Computed values

SrV2P2O10 (Fdd2) by PBE+U → largest spin moment on one atom 1.090 μB [experimental value: ordered moment = 0.9 μB (powder, for V, 1.8 K, saturation magnetization per V)]
NiAs-type TiTe (P63/mmc) by DFT (PBEsol) → volume 20 Å³ per atom [experimental value: volume = 20.34 Å³/atom (diffraction)]
La3ReO8 (Cmcm) by PBEsol0 → theoretical smallest direct gap 3.609 eV
SrMnNi2Au2 (Pnma) by DFT (PBE) → energy of formation -0.2 eV per atom
RuIrAgCu (P3m1) by MACE-MPA-0 (machine-learned potential) → volume 15 Å³ per atom
BeAl2O4 (Pnma) by DFT (PBE) → lattice constant a 9.500 Å, lattice constant b 5.529 Å, lattice constant c 4.464 Å, density 3.597 g/cm³, mean distance to the nearest neighbour 1.704 Å, shortest distance from O to its first shell of neighbours 1.578 Å [experimental value: a = 9.402, b = 5.475, c = 4.426 Å (diffraction, on the paper's own axes), density = 3.7 g/cm³]
ordered Mg0.5Zn0.5O (P3m1), -3% strain along the [0001] axis, no transverse cell relaxation by GLLB-SC → theoretical band gap 4.0 eV [experimental value: Mg0.5Zn0.5O (alloy, P63mc): band gap = 4.5 eV (film)]
CuZr (Cmcm) by AM05 → volume 17 Å³ per atom
ordered W0.5Mo0.5 (R-3m) by DFT (PBEsol) → density of states within about 0.2 eV of the Fermi level 0.756 states/eV per atom, mean Fermi velocity 6.874 10⁵ m/s, energy relative to the CsCl type structure 412.7 meV/atom
CaAl2Si2-type BaCd2As2 by PET-MAD-S 1.6 (machine-learned potential) → shear modulus (Hill average) 27.51 GPa, Young's modulus (Hill average) 69.33 GPa, elastic constant C11 91.40 GPa, elastic constant C12 26.40 GPa, elastic constant C13 29.11 GPa, elastic constant C33 81.44 GPa
Sc3In2AlN6 (C2/m) by GLLB-SC → mean electron mass 0.64 electron masses
Pt2Ni2GeSi3 (Pm) by revPBE → density of states within about 0.2 eV of the Fermi level 0.312 states/eV per atom
CaMn2Pb2 (I4/mmm) by DFT (PBE) (remark: not the ground state) → net moment 1.5 μB per atom
Mo3VSe8 (Pmm2), [001], [010] shear strain component = +3% by optB88-vdW → density of states within about 0.4 eV of the Fermi level 0.303 states/eV per atom, energy relative to the unstrained cell 0.612 meV/atom, shear stress 0.292 GPa
ordered AlP0.75As0.25 (R3m), under uniaxial strain of -2% in the [1-100] direction by GFN1-xTB (tight binding) → energy relative to the unstrained cell 2.583 meV/atom, uniaxial stress, positive in tension -1.916 GPa
ordered La4N2Te1.5Se1.5 (Pm) by MACE-MPA-0 (machine-learned potential) → shear modulus (Hill average) 24.13 GPa, Young's modulus (Hill average) 62.95 GPa